First-principles data

Crystal & Space group & Method & Remark & Enthalpy of formation [eV/atom] & expt. \\
\hline
In$_3$Al$_2$N$_5$ & I$\bar{4}$m2 & DFT-PBEsol & - & -0.5 & - \\
CuPS4 & P-1 & r²SCAN+D3(BJ) & - & -0.3 & - \\
Pb$_2$CdSnS$_4$ & Pmm2 & SCAN & doubtful: it includes the strain energy of another functional's geometry & -0.6 & - \\
Ca$_2$Cu$_3$Si & R$\bar{3}$m & DFT-PBEsol & - & -0.2 & - \\
MgLiN & P4$_2$/mmc & DFT (r2SCAN) & - & -0.6 & - \\
Ca$_2$CuInS$_4$ & I$\bar{4}$2m & vdW-DF & - & -1.4 & - \\
Sn$_2$SiGe & Imm2 & PET-MAD-S 1.6 (machine-learned potential) & - & 0.1 & - \\
YCuIn & P$\bar{6}$2m & DFT-PBEsol & - & -0.5 & - \\
H$_4$NI & P4/nmm & PBEsol+D3(BJ) & - & -0.7 & H4NI (Fm-3m): formation enthalpy -201.4 kJ/mol (298 K) \\
LaPtI & P-3m1 & MACE-MPA-0+D3(BJ) (machine-learned potential) & - & -1.4 & - \\
NbW$_2$Pt$_3$ & P4/mmm & DFT (r2SCAN) & - & -0.3 & - \\
Ag$_2$ZnHfTe$_4$ & I$\bar{4}$ & r²SCAN+SOC & doubtful: it includes the strain energy of another functional's geometry & -0.4 & - \\
Sr$_2$NCl & R$\bar{3}$m & hybrid DFT (HSE06) & doubtful: it includes the strain energy of another functional's geometry & -1.5 & - \\
HgGe$_2$Sn$_2$Te$_5$ & Imm2 & DFT (r2SCAN) & - & -0.1 & - \\
W$_5$S$_6$Se$_4$ & Cm & rev-vdW-DF2 & doubtful: it includes the strain energy of another functional's geometry & -0.8 & - \\
GeSi2C3 & P3m1 & PET-OMAD-S (machine-learned potential) & - & 0.0 & - \\
Ta$_2$Ti$_3$Mn & R$\bar{3}$m & SevenNet-l3i5 (machine-learned potential) & - & -0.1 & - \\
PdPtCl$_6$ & R$\bar{3}$ & DFT-PBEsol & - & -0.4 & - \\
TaVWRu & P4mm & mBEEF & - & -0.3 & - \\
K$_5$RbTe$_2$F$_2$ & I4/mmm & DFT-PBEsol & - & -1.7 & - \\
MoIr & P4/mmm & PET-MAD-S 1.6 (machine-learned potential) & - & -0.3 & - \\
Ba$_4$SbTe$_2$Cl & I4/mmm & r²SCAN+D4 & - & -2.0 & - \\
YAlO$_2$S & P4mm & DFT (LDA) & - & -3.1 & - \\
PtSnSeS$_2$ & C2/m & DFT (r2SCAN) & doubtful: it includes the strain energy of another functional's geometry & -0.4 & - \\
GaAl$_2$N$_3$ & Imm2 & DFT-PBEsol & - & -1.2 & - \\
SnHgSeTe & P63mc & rVV10 & - & -0.1 & - \\
SnPb$_2$SSe$_2$ & P$\bar{3}$m1 & MS1 & - & -0.4 & - \\
InSb$_2$Se & P$\bar{1}$ & rVV10 & doubtful: it includes the strain energy of another functional's geometry & -0.1 & - \\
Rh$_2$CuAl & Fm$\bar{3}$m & PET-OMat-S (machine-learned potential) & - & -0.5 & - \\
ZrPd3 & I4/mmm & BEEF-vdW & doubtful: it includes the strain energy of another functional's geometry & -0.7 & ZrPd3 (P63/mmc): formation enthalpy -338 kJ/mol \\
Ru$_4$TiO$_8$ & C2/m & DFT (r2SCAN) & - & -1.3 & - \\
YSn$_2$N$_3$ & I4/mmm & rev-vdW-DF2 & - & -0.4 & - \\